CaAl2S4 (Fddd): calculated and measured properties

Band gap: calculated: hybrid DFT (HSE06) 4.58 eV; r2SCANh 4.53 eV; DFT (r2SCAN) 3.88 eV | experiment: 4.83 eV (optical gap, at 13 K, by optical absorption, on a single crystal); 4.63 eV (single crystal, 300 K, optical energy gap)